Calculated properties

We ran r2SCAN+D3(BJ) on SnPtS$_{2}$Se$_{2}$ in No. 156 (+1.2% uniaxial strain along [1-100]) and found that its mean atomic volume is 22.7 Å³/atom.
When SnTiSe4 in P-3m1 is calculated with PBE+D3(BJ), the N(E) within ~0.2 eV of E$_{F}$ is 0.213 states/eV per atom, the G$_{VRH}$ is 21.69 GPa, the modulus of elasticity (Hill average) is 54.68 GPa, the C11 is 111.9 GPa, the C12 is 28.16 GPa and the C13 is 16.70 GPa.
We ran DFT-HSE06 on MgSO in No. 160 (+0.8% biaxial strain in the (0001) plane) and found that its calculated minimum direct band gap is 0.679 eV.
We ran PBE+D3(BJ) on TiSnS3Se in P3m1 (+2.4% biaxial strain in the (0001) plane) (remark: without LO-TO splitting) and found that its highest-frequency Γ mode without LO–TO splitting is 347 cm-1.
When Al$_{4}$Zr$_{2}$C$_{5}$ in No. 166 is calculated with PET-MAD-S 1.6 (machine-learned potential), the mean atomic volume is 12.1 Å³/atom. In experiments on Al4Zr2C5 (R3m), the volume is 11.86 Å³/atom (diffraction).
When Pb$_{2}$SnTiO$_{6}$ in No. 99 is calculated with DFT-PBE, the average electron effective mass is 0.54 mₑ.
When GeSiN$_{2}$O in No. 8 (-0.5% uniaxial strain along [100]) is calculated with DFT-PBE, the average electron effective mass is 0.45 mₑ.
When In3Ga2P5 in R3m (-1.5% biaxial strain in the (0001) plane) is calculated with DFT (LDA), the average electron effective mass is 0.07 mₑ.
We ran DFT-PBE on CoNiSi$_{2}$ in No. 31 (-1.5% biaxial strain in the (100) plane) and found that its longest center-to-vertex distance in the Co coordination polyhedron is 2.741 Å and its ε$_{zz}$ (z normal to the (100) plane) is 2.708 %.
We ran DFT-PBE on SnO$_{2}$ (tin dioxide) in No. 87 (+0.8% uniaxial strain along [001]) and found that its ⟨ε$_{⊥}$⟩ is -0.255 %.
When an isolated sheet of MoSSe (+2% biaxial strain in its plane) is calculated with DFT (LDA) (remark: doubtful), the electron affinity is 4.28 eV.
We ran DFT-PBEsol on Sr$_{2}$HfZrO$_{6}$ in No. 123 and found that its enthalpy of formation is -3.36 eV atom⁻¹.
When Hg2SSe in P3m1 (+1.5% uniaxial strain along [0001]) is calculated with DFT (LDA), the mean atomic volume is 26.6 Å³/atom.
When BaSrTi$_{2}$O$_{6}$ (BST50) in No. 38 is calculated with DFT-HSE06, the calculated bandgap energy is 3.47 eV. As measured, Ba0.5Sr0.5TiO3 (alloy, Pm-3m) has an optical gap of 3.96 eV (film).
When In$_{2}$Al$_{3}$Sb$_{2}$As$_{3}$ in No. 160 is calculated with DFT-r2SCAN, the density ρ is 4.689 g/cm3, the average distance from each atom to its closest neighbor is 2.561 Å, the cell parameter a is 4.267 Å, the c-axis length is 52.48 Å and the average nearest-neighbor distance at the 4-coordinate Sb site is 2.696 Å.
We ran DFT-PBEsol on Hf$_{2}$GeSiO$_{8}$ in No. 82 and found that its cell parameter a is 4.773 Å, its c-axis length is 10.41 Å, its density ρ is 8.199 g/cm3 and its average distance from each atom to its closest neighbor is 1.783 Å.
We ran PBE+D3(BJ) on TaCl$_{5}$ (tantalum pentachloride) in No. 14 (remark: doubtful) and found that its calculated bandgap energy is 2.72 eV.
When In3GaP2As2 in R3m is calculated with DFT-PBE, the cell parameter a is 4.219 Å, the c-axis length is 82.80 Å, the density ρ is 4.887 g/cm3 and the average distance from each atom to its closest neighbor is 2.548 Å.
When ordered CdS$_{0.5}$Se$_{0.5}$ in No. 166 is calculated with DFT-r2SCAN, the enthalpy of formation is -0.67 eV atom⁻¹.
When CrRuAs$_{2}$ in No. 26 (on the lattice of CrFeAs2) is calculated with DFT-PBEsol, the N(E) within ~0.2 eV of E$_{F}$ is 0.651 states/eV per atom, the spin polarisation in the vicinity of the Fermi level is 2.55 % and the largest single-site spin moment (m$_{max}$) is 1.446 μB.
We ran DFT (LDA) on HfZr$_{4}$CN$_{4}$ in No. 166 (+4.5% uniaxial strain along [0001]) and found that its cell parameter a is 3.173 Å, its c-axis length is 41.12 Å, its density ρ is 8.493 g/cm3, its average distance from each atom to its closest neighbor is 2.271 Å, its minimum distance from Hf to its nearest neighbors is 2.246 Å and its longest center-to-vertex distance in the Hf coordination polyhedron is 2.246 Å.
When Hf$_{2}$ZrTiN$_{4}$ in No. 10 is calculated with DFT-PBEsol, the N(E) within ~0.2 eV of E$_{F}$ is 0.374 states/eV per atom.
We ran DFT (LDA) on ScTaO4 in P-4m2 (at 4.5 GPa) and found that its calculated minimum direct band gap is 2.918 eV.
We ran DFT-PBE on AlNbO$_{4}$ (aluminum niobate) in No. 44 (+2% biaxial strain in the (001) plane) and found that its longest center-to-vertex distance in the Al coordination polyhedron is 1.985 Å and its ε$_{zz}$ (z normal to the (001) plane) is -3.136 %.